DFT results

According to HSE06, the (001) surface of rock-salt PbTe (Fm-3m) (16.4 Å film) has a computed band gap of 1.31 eV. Experimentally, bulk PbTe (rock salt, Fm-3m) has a band gap of 0.19 eV (4 K, earlier experiment).